{"compound": "ScBi2AlO6", "space_group": "P-6m2, no. 187", "method": "DFT (PBEsol)", "calculated bandgap [eV]": 1.15}
{"compound": "ordered Hf0.5Zr0.5O2", "space_group": "P-42_1m, no. 113", "method": "r2SCAN meta-GGA", "E_f [eV per atom]": -3.82}
{"compound": "Mn2Cu3Ni3", "space_group": "P-4m2, no. 115", "method": "DFT-LDA", "calculated bandgap [eV]": 0.00}
{"compound": "alpha-CsSnI3", "space_group": "Pm-3m", "method": "SevenNet-0 (machine-learned potential)", "E_f [eV per atom]": -1.09}
{"compound": "ZnSiCl6", "space_group": "P-3, no. 147", "method": "revTPSS", "remark": "doubtful: it includes the strain energy of another functional's geometry", "energy relative to the R-3 ordering [meV/atom]": -31.79}
{"compound": "LuScTa2O8", "space_group": "C2, no. 5", "system": "-1% biaxial strain in the (001) plane", "method": "MACE-MPA-0 (machine-learned potential)", "average volume per atom [Å³ per atom]": 11.6}
{"compound": "GaVGe2", "space_group": "R3m, no. 160", "method": "r2SCAN meta-GGA", "remark": "doubtful: it includes the strain energy of another functional's geometry", "E_f [eV per atom]": 0.29}
{"compound": "Hf2ZrS6", "space_group": "C2/m, no. 12", "system": "-4.5% biaxial strain in the (001) plane, other dimensions held", "method": "PBE0@PBE", "calculated bandgap [eV]": 1.70}
{"compound": "ordered TiGe0.5Si1.5", "space_group": "P2/c, no. 13", "system": "+1% biaxial strain in the (001) plane", "method": "DFT-LDA", "near-Fermi-level density of states (DOS, window half-width ≈ 0.4 eV) [states/eV per atom]": 0.353}
{"compound": "Ge5Si", "space_group": "P-62m", "method": "DFT (PBE)", "E_f [eV per atom]": 0.03}
{"compound": "NaAlTe2", "space_group": "I4/mcm, no. 140", "method": "WC", "remark": "doubtful", "direction-averaged hole mass mh (harmonic mean) [m_e]": 0.481}
{"compound": "InGaAl2N4", "space_group": "Cm, no. 8", "system": "-0.8% biaxial strain in the (001) plane", "method": "PET-OMAD-S+D3(BJ) (machine-learned potential)", "strain energy per atom [meV/atom]": 1.471, "average of the two in-plane principal stresses (tension taken as positive) [GPa]": -2.538}
{"compound": "InGa3Se3S", "space_group": "P3m1, no. 156", "method": "PET-OMAD-S+D3(BJ) (machine-learned potential)", "wavenumber of the lowest-lying optical phonon at the Brillouin zone centre (negative if imaginary) [cm⁻¹]": 24.29}
{"compound": "1T-HfSe2", "space_group": "P-3m1", "system": "+0.8% uniaxial strain along [11-20]", "method": "GW (G₀W₀@PBE)", "calculated bandgap [eV]": 0.89, "observed": "unstrained HfSe2 (P-3m1): band gap = 1.1 eV"}
{"compound": "ordered Sn0.125Si0.875", "space_group": "Amm2, no. 38", "system": "+2% biaxial strain in the (001) plane", "method": "GFN1-xTB (tight binding)", "strain energy per atom [meV/atom]": 6.430, "average of the two in-plane principal stresses (tension taken as positive) [GPa]": 2.174}
{"compound": "AsP", "space_group": "Cmc21", "method": "HSE06@PBE", "remark": "doubtful: the gap is so narrow that the bands may be crossed or inverted", "calculated minimum direct band gap [eV]": 0.153, "observed": "P0.5As0.5 (alloy, Cmce): band gap = 0.26 eV (absorption edge from polarised infrared reflection)"}